First-principles data

crystal  space group  case  measured  theory  result
Sn$_{2}$MgO$_{5}$  C2/c, monoclinic  -  -  r2SCAN  atomic volume 11.9 A^3/atom
VBaF$_{6}$  P$\bar{1}$, triclinic  -  -  r2SCAN+U  G 20 GPa; Young's modulus of elasticity 51 GPa
half-Heusler CoNbSb  F$\bar{4}$3m, cubic  -  -  the RPA on a second structure type (on r2SCAN's orbitals)  RPA total energy of the ZrBeSi-type polymorph relative to this structure 178 meV/atom; absolute RPA energy difference relative to the ZrBeSi-type structure 178 meV/atom
Al$_{4}$CoGd  Pmma, orthorhombic  -  -  r2SCAN  atomic volume 17.0 A^3/atom
WHfN$_{2}$  P4/mmm, tetragonal  -  -  r2SCAN  formation enthalpy -0.83 eV/atom
V$_{5}$Mg$_{8}$O$_{16}$  P1, triclinic  -  -  r2SCAN  maximum magnetic moment on an individual atom 1.46 Bohr magnetons; magnetic polarization J 0.04 T; FM stabilisation energy against the most favourable competing order -16 meV per magnetic atom
double perovskite lanthanum magnesium titanate  -  no spin  La2MgTiO6 (P21/c): volume 12.10 Å³/atom (diffraction)  r2SCAN  atomic volume 12.2 A^3/atom
(111) AgPt$_{5}$Si surface  P4/mmm, tetragonal  -  -  r2SCAN  specific surface energy 1.58 J m⁻²
CaMg$_{2}$N$_{2}$ (calcium magnesium nitride)  P$\bar{3}$m1, trigonal  -  -  AFQMC on cohesion (with the RPA's size correction)  auxiliary-field QMC cohesive energy E$_{coh}$ 3.89 eV/atom; proportion of the cohesion energy arising from correlation effects 45.1 %
CaSiTeO6  P312  -  -  r2SCAN  crystal density 4.55 g/cm3; E$_{compound}$ − E$_{competing}$ phases 10 meV/atom; atomisation energy per atom 5.20 eV/atom
Bi$_{2}$SnHg  Pmmn, orthorhombic  -  -  r2SCAN+rVV10  magnetic moment 0.00 μB/atom
Ca4MgO5  C2/m  -  -  DD-RSH-CAM  calculated band gap 7.40 eV
Nb$_{3}$N$_{2}$  Immm, orthorhombic  -  -  r2SCAN  crystal density 8.24 g/cm3; E$_{compound}$ − E$_{competing}$ phases 96 meV/atom; atomisation energy per atom 6.85 eV/atom; DOS(E$_{F}$) 0.54 per eV per atom
VMg$_{4}$O$_{5}$  I4/m, tetragonal  -  -  PBEsol+DMFT at 600 K  magnetic-ion contribution to the states at the poorer edge of the DMFT gap (0 if there is no gap or a wide band sets it) 0.00 %
CrAlF$_{6}$  Fm$\bar{3}$m, cubic  -  -  r2SCAN+U  magnetic moment 0.00 μB/atom
LaRh2B2C  I4/mmm  (112) surface  -  r2SCAN  specific surface energy 1.55 J m⁻²